Compound & Symmetry & Method & Result & experimental value \\
\hline
MgCr$_2$O$_4$ & Fd$\bar{3}$m, No. 227 & vdW-DF3-opt2 & cell parameter a 8.330 angstrom & a = 8.334 Å (spinel) \\
Cd$_4$As$_2$Br$_3$ & Pa$\bar{3}$, No. 205 & vdW-DF3-opt2 & cell parameter a 12.685 angstrom & a = 12.625 Å (150 K, diffraction) \\
bismuthinite (Bi$_2$S$_3$) & - & PBE+D3 & cell parameter a 11.134 angstrom; unit-cell parameter b 3.980 angstrom; unit-cell parameter c 10.966 angstrom & a = 11.354, b = 3.991, c = 11.188 Å (diffraction, on the paper's own axes) \\
K2PdSe10 & Pbam & optB86b-vdW & cell parameter a 8.254 angstrom; unit-cell parameter b 16.359 angstrom; unit-cell parameter c 11.003 angstrom & - \\
KBaB$_5$O$_9$ & P2$_1$/c, No. 14 & GGA-PBEsol & cell parameter a 6.676 angstrom; unit-cell parameter b 14.493 angstrom; unit-cell parameter c 8.495 angstrom; β angle 104.61 ° & - \\
hexagonal LaBr3 & P63/m & MS2 & cell parameter a 8.026 angstrom; unit-cell parameter c 4.504 angstrom & a = 7.97, c = 4.51 Å (Y(OH)3 type) \\
K3Ta2AsS11 & Cc & DFT-LDA & cell parameter a 14.038 angstrom; unit-cell parameter b 12.071 angstrom; unit-cell parameter c 9.178 angstrom; β angle 100.24 ° & - \\
MgS & F$\bar{4}$3m, No. 216 & HSE & cell parameter a 5.663 angstrom & a = 5.62 Å (zincblende) \\
SmPd2Al3 & P6/mmm & optB88-vdW & cell parameter a 5.433 angstrom; unit-cell parameter c 4.229 angstrom & a = 5.397, c = 4.199 Å (single crystal, 20 K, single-crystal neutron diffraction) \\
σ-Ta2Al & P42/mnm & revTPSS & cell parameter a 9.847 angstrom; unit-cell parameter c 5.165 angstrom & a = 9.828, c = 5.232 Å (Nb2Al type) \\
NdPt2 & Fd-3m & r2SCAN0 & cell parameter a 7.715 angstrom & a = 7.694 Å (C15 Cu2Mg type) \\
rock-salt VN & Fm-3m & revTPSS & cell parameter a 4.110 angstrom & a = 4.17 Å (NaCl type) \\
stannite Cu2ZnGeSe4 & I-42m & r2SCAN+rVV10 & cell parameter a 5.551 angstrom; unit-cell parameter c 11.144 angstrom & a = 5.622, c = 11.06 Å (stannite, 300 K) \\
β-CdTeO3 & Pnma & r2SCAN+D3 & cell parameter a 7.414 angstrom; unit-cell parameter b 14.496 angstrom; unit-cell parameter c 11.018 angstrom & a = 7.458, b = 14.522, c = 11.046 Å (293 K, diffraction, on the paper's own axes) \\
D022 TiAl$_3$ & - & rev-vdW-DF2 & cell parameter a 3.831 angstrom; unit-cell parameter c 8.601 angstrom & a = 3.85 Å (tI8) \\
HfAu3 & Pmmn & GGA-PBEsol & cell parameter a 4.787 angstrom; unit-cell parameter b 6.000 angstrom; unit-cell parameter c 4.890 angstrom & - \\